Computed values

r2SCAN+rVV10 run on AlZrMoS5 (space group R3m) finished: energy relative to the most stable decomposition products = 17 meV per atom, cohesion energy = 5.23 eV/atom, total DOS at the Fermi energy = 0.15 per eV per atom
r2SCAN run on TiGeO4 (space group Cmcm) finished: elastic shear modulus = 65 GPa, E-modulus = 162 GPa
r2SCAN run on rhombohedral B₄Cd₂Zr₃ (space group #160) finished: atomic volume = 14.2 Å³ per atom
PBEsol run on SrFeAlTiN2 (space group P21/m), (011) surface (remark: perhaps lowered by a distortion) finished: surface energy σ = 1.36 J m⁻²
r2SCAN+rVV10 run on monoclinic P₄Pt₃ (space group #9) finished: mass density = 10.76 g/cm³, energy relative to the most stable decomposition products = 50 meV per atom, cohesion energy = 5.31 eV/atom, total DOS at the Fermi energy = 0.10 per eV per atom
r2SCAN run on Ca3MnN3 (space group Cmcm) finished: formation energy from the elements = -1.04 eV/atom
r2SCAN+U run on triclinic La₈Li₃Mn₂O₂₄Sb₃ (space group #2) finished: formation energy from the elements = -2.96 eV/atom
r2SCAN+rVV10 run on FeBi (space group P-1) finished: formation energy from the elements = 0.05 eV/atom
r2SCAN run on orthorhombic Ga₂MnMoRu₃Ti (space group #67) finished: atomic volume = 14.0 Å³ per atom
HSE06 run on Ti2VO6 (space group P42/mnm) finished: maximum local magnetic moment = 0.80 μ_B, volume magnetization μ_0M = 0.00 T, energy of the lowest non-ferromagnetic order relative to the ferromagnetic state = -2 meV per magnetic atom
r2SCAN run on trigonal O₅RhSc₂ (space group #165) (remark: the magnetic order is undecided) finished: maximum local magnetic moment = 0.56 μ_B, volume magnetization μ_0M = 0.13 T, absolute value of the spin polarization at E_F = 100 %, energy of the lowest non-ferromagnetic order relative to the ferromagnetic state = 0.0 meV per magnetic atom
r2SCAN+U run on Bi2Fe4O9 (space group Pbam) finished: maximum local magnetic moment = 3.95 μ_B, volume magnetization μ_0M = 0.00 T, energy of the lowest non-ferromagnetic order relative to the ferromagnetic state = -191 meV per magnetic atom [lab value: ordered moment = 3.73 μB (single crystal, for Fe, 15 K, single-crystal neutron diffraction)]
r2SCAN run on monoclinic O₄TiW (space group #11) finished: formation energy from the elements = -2.69 eV/atom
LAK run on tetragonal Ba₂P₄Si (space group #122) finished: theoretical band gap = 1.38 eV
r2SCAN run on trigonal C₂Re₃W(101̄1) surface (space group #156) finished: surface energy σ = 3.62 J m⁻²
r2SCAN run on monoclinic FePSe (space group #14) finished: atomic volume = 14.5 Å³ per atom